DFT results

PET-OMat-S (machine-learned potential) predicts that GaO3Sc in #161 has an atomic volume of 11.0 Å³/atom.
WC predicts that a nanosheet of S5Sc2Sn2 has an electron affinity (EA) of 5.49 eV.
PBEsol gives SSe2Te3Zn6 in #156 a ρ of 5.452 g cm⁻³, an average nearest-neighbor distance ⟨d_NN⟩ of 2.458 Å, a lattice parameter along the a axis of 4.108 Å, a unit-cell edge length c of 20.11 Å and a ⟨d_NN⟩ (Zn site, 4-fold coordination) of 2.518 Å.
PBE predicts that Ge4Ir2PdRu in #6 has a D(E) averaged from about 0.2 eV below to about 0.2 eV above E_F of 0.389 states/eV per atom.
PBEsol predicts that AlGa5N6 in #8 has an atomic volume of 11.2 Å³/atom.
PBEsol predicts that rhombohedral LaGaO3 in R-3c (+0.75% biaxial strain in the (0001) plane) has an atomic volume of 11.8 Å³/atom. In experiments on unstrained LaGaO3 (R-3c), the volume is 11.91 Å³/atom (diffraction).
HSE06@PBE predicts that LiPO3 in R-3c has a calculated energy gap of 5.73 eV.
PBE gives AlAs6Ga5 in #8 (-1% (001) biaxial strain) an electron band mass of 0.03 mₑ.
MACE-MPA-0 (machine-learned potential) predicts that BInN4Sc2 in #119 has a lowest zone-centre optic mode frequency (negative when imaginary) of -504.8 cm^-1.
HSE06@PBE gives GeO12Si4Sn in #5 (-2.4% (001) biaxial strain) a calculated min. direct gap of 5.724 eV.
LDA predicts that CrInO3 in #161 (-2% (11-20) biaxial strain) has a calculated energy gap of 0.56 eV.
GFN1-xTB (tight binding) gives 2H-WS2 in P63/mmc (+1.5% biaxial strain in the (0001) plane) a lowest zone-centre optic mode frequency (negative when imaginary) of 21.85 cm^-1.
PBE+D4 predicts that silver tellurite (Ag2TeO3) in #28 has an electron band mass of 0.73 mₑ.
PET-OMat-S (machine-learned potential) predicts that CoNiSi2 in #123 (remark: without LO-TO splitting) has a highest phonon wavenumber at q = 0 (without LO–TO splitting) of 368 cm^-1.
PET-OMat-S (machine-learned potential) predicts that C6Si5Sn in #156 has a Hill-averaged shear modulus G_H of 158.9 GPa, a Young's modulus (Voigt–Reuss–Hill average) of 369.9 GPa, an elastic stiffness constant C11 of 402.8 GPa, an elastic stiffness constant C12 of 88.42 GPa, an elastic stiffness constant C13 of 45.93 GPa and an elastic stiffness constant C33 of 485.6 GPa.
PBE predicts that GeSn3 in #12 has a calculated energy gap of 0.00 eV.
PBE gives Hf3S8Zr in #10 a calculated energy gap of 0.81 eV.
PBEsol predicts that potassium cadmium fluoride (KCdF3) in #221 (lattice fixed to that of KMnF3) has a bulk modulus B_0 of 126 GPa.
PBEsol gives CGeS4 in #82 a ρ of 3.094 g cm⁻³, an average nearest-neighbor distance ⟨d_NN⟩ of 1.898 Å, a lattice parameter along the a axis of 5.314 Å, a unit-cell edge length c of 8.092 Å and a ⟨d_NN⟩ (C site, 4-fold coordination) of 1.825 Å.
PBEsol predicts that GeTa3 in #223 (lattice fixed to that of V3Ge) has a D(E) averaged from about 0.2 eV below to about 0.2 eV above E_F of 0.898 states/eV per atom.
r2SCAN predicts that cobalt aluminide (CoAl) in #221 (lattice fixed to that of IrAl) has a bulk modulus B_0 of 51 GPa. Experimentally, unstrained CoAl (Pm-3m) has a bulk modulus of 162 GPa.
LDA predicts that VNb2WC4 in Pmm2 has a D(E) averaged from about 0.2 eV below to about 0.2 eV above E_F of 0.677 states/eV per atom.
HSE06@PBE predicts that strontium hafnate (SrHfO3) in #74 (ε_[100] = -0.5%, uniaxial) has a calculated min. direct gap of 5.942 eV. In the lab, SrHfO3 (Pnma) shows a band gap of 6.1 eV (film, spectroscopic ellipsometry).
PBEsol gives a sheet of Sn2SbPCl2 (on the lattice of Sn2AsPCl2) (remark: doubtful) an electron affinity (EA) of 3.94 eV.